DFT results

[rev-vdW-DF2] CdSnSeTe in P-6m2: ΔH_f = -0.14 eV atom⁻¹
[SevenNet-l3i5 (machine-learned potential)] NbMoSe2Te2 in Pm (remark: doubtful: it includes the strain energy of another functional's geometry): ΔH_f = -0.51 eV atom⁻¹
[PET-MAD-S 1.6 (machine-learned potential)] Hf2TiNbN4 in Imma, Imma order with 62% unlike pairs: ΔH_f = -1.73 eV atom⁻¹
[PET-OMat-S (machine-learned potential)] TaNb3As2Sb2 in Cm: ΔH_f = -0.35 eV atom⁻¹
[PET-OMat-S (machine-learned potential)] SnZnSSe in P3m1: ΔH_f = -0.46 eV atom⁻¹
[LDA] AsVS2Se2 in P3m1 (remark: doubtful: it includes the strain energy of another functional's geometry): ΔH_f = -0.38 eV atom⁻¹
[PET-OMat-S (machine-learned potential)] PbZnSeTe in R3m: ΔH_f = -0.37 eV atom⁻¹
[PET-OMat-S (machine-learned potential)] HfTi4N5 in I4/m: ΔH_f = -1.78 eV atom⁻¹
[optB88-vdW] titanium monosilicide in Cmmm: ΔH_f = -0.48 eV atom⁻¹ [experiment: TiSi (Pnma): formation enthalpy = -145 kJ/mol (direct reaction calorimetry)]
[PBEsol] Fe5Pt3Ni2 in P4/mmm: ΔH_f = -0.11 eV atom⁻¹
[PBEsol] W3ReO12 in P4/mmm: ΔH_f = -2.05 eV atom⁻¹
[PET-MAD-S 1.6 (machine-learned potential)] Mg6S5Se in P3m1: ΔH_f = -1.64 eV atom⁻¹
[PBE+U] Li2V4O9 in C2/c: ΔH_f = -2.46 eV atom⁻¹
[PBE] GeSiO4 in P21/c: ΔH_f = -2.09 eV atom⁻¹
[optB88-vdW] Al4Se3S in P3m1: ΔH_f = -0.93 eV atom⁻¹
[PBE+D3(BJ)] NbWS2Se2 in P-6m2: ΔH_f = -0.85 eV atom⁻¹
[PBE+D3(BJ)] Ag2ZnSiH8 in P3m1: ΔH_f = 0.42 eV atom⁻¹
[PBE] TaMnGa2 in Cmmm (remark: doubtful: it includes the strain energy of another functional's geometry): ΔH_f = -0.08 eV atom⁻¹
[PET-OMat-S (machine-learned potential)] MnFePt6 in Fm-3m: ΔH_f = -0.29 eV atom⁻¹
[PBE+D3(BJ)] AlB3N3P in Pmm2: ΔH_f = -0.54 eV atom⁻¹
[r2SCAN] NaLaHf2O6 in Amm2: ΔH_f = -3.60 eV atom⁻¹
[PBE] CdMg3STe3 in Pmm2: ΔH_f = -0.87 eV atom⁻¹
[PBEsol] ScRuB in P-62m: ΔH_f = -0.54 eV atom⁻¹
[r2SCAN] hafnium titanate in I-4m2: ΔH_f = -3.52 eV atom⁻¹ [experiment: HfTiO4 (orthorhombic alpha-PbO2 type, disordered, Pbcn): formation enthalpy = -2034 kJ/mol (powder, 298 K, oxide-melt solution calorimetry with tabulated oxide enthalpies)]
[LDA] Sn3CGe2 in P3m1: ΔH_f = 0.51 eV atom⁻¹
[r2SCAN] LaWSb3 in Pbcm (remark: doubtful: it includes the strain energy of another functional's geometry): ΔH_f = -0.42 eV atom⁻¹
[PET-MAD-S 1.6+D3(BJ) (machine-learned potential)] Ga3InP4 in P3m1: ΔH_f = -0.44 eV atom⁻¹
[PBEsol] In2GaAlP4 in I-4: ΔH_f = -0.35 eV atom⁻¹
[PBE] PbMnTi2O6 in P4/mmm (remark: doubtful: it includes the strain energy of another functional's geometry): ΔH_f = -2.18 eV atom⁻¹
[PBEsol] La2ZnTiO6 in Fm-3m: ΔH_f = -3.00 eV atom⁻¹
[PBE+U] Tl3Cr2SbO6 in C2/m: ΔH_f = -1.59 eV atom⁻¹
[r2SCAN] PbBi2HfO6 in Pmm2: ΔH_f = -1.79 eV atom⁻¹